Computed values

Ta2Ni2GeSi [Pmc21, #26]
functional: PBEsol
atomic volume: 13.5 Å^3/atom

HfTiNi [Pnma, #62]
functional: r²SCAN
atomic volume: 16.4 Å^3/atom

Sc3FeGa3Sn2 [P-62m, #189]
functional: r2SCAN+rVV10
atomic volume: 18.9 Å^3/atom

Ca2MnV2O8 [C2/m, #12]
functional: HSE06
atomic volume: 11.7 Å^3/atom

HfSn2S6 [C2/m, #12]
functional: r2SCAN+D3(BJ)
atomic volume: 22.9 Å^3/atom

CsSnF2Br [Cm]
functional: PBEsol
atomic volume: 29.7 Å^3/atom

MnRh3Ga2 [P-3m1, #164]
functional: SevenNet-0 (machine-learned potential)
atomic volume: 14.1 Å^3/atom

In2Al5GaP6Sb2 [Cm, #8]
functional: PET-OMAD-S (machine-learned potential)
atomic volume: 23.6 Å^3/atom

Zn3Si2GeC3S3 [P31m]
functional: PET-OMat-S (machine-learned potential)
atomic volume: 14.7 Å^3/atom

NiCu3 [Pm-3m]
functional: PBEsol
atomic volume: 11.1 Å^3/atom

Zr6PtPd [I4/mmm, #139]
functional: EAM (force field)
atomic volume: 21.5 Å^3/atom

BaZn2 [Imma, #74]
functional: PBEsol
atomic volume: 24.4 Å^3/atom

CaPd2In7 [I4/mmm, #139]
functional: r²SCAN
atomic volume: 23.2 Å^3/atom

Zr4Ta2C5 [C2/m]
functional: MACE-MPA-0 (machine-learned potential)
atomic volume: 13.4 Å^3/atom

Mg3Hg2STe4 [Cm, #8]
functional: r²SCAN
atomic volume: 32.2 Å^3/atom

YNi4Sn6 [I-42m, #121]
functional: PBEsol
atomic volume: 19.0 Å^3/atom

HfZrTi2N4 [P4mm, #99]
functional: PET-MAD-S 1.6 (machine-learned potential)
atomic volume: 10.9 Å^3/atom

Ca6Cu2PdAu3 [Cmmm, #65]
functional: PBEsol
atomic volume: 22.0 Å^3/atom

Sc4CoRh5Sn4 [Pm, #6]
functional: HSE06
atomic volume: 17.7 Å^3/atom

La2Pt6Zn [P-3m1, #164]
functional: PBEsol
atomic volume: 18.4 Å^3/atom

Pd3PtP2Te6 [P-3m1, #164]
functional: r2SCAN+D3(BJ)-ATM
atomic volume: 22.9 Å^3/atom

CuAl2AsSe2 [I-4m2, #119]
functional: PBEsol
atomic volume: 21.8 Å^3/atom

Cu3AsS4 [Fmm2, #42]
functional: PET-MAD-S 1.6 (machine-learned potential)
atomic volume: 18.2 Å^3/atom
experimental value: Cu3AsS4 (Pmn21): volume 18.46 Å³/atom (diffraction)

Mo4S2Te5Se [Pm, #6]
functional: r2SCAN+rVV10+SOC
atomic volume: 23.2 Å^3/atom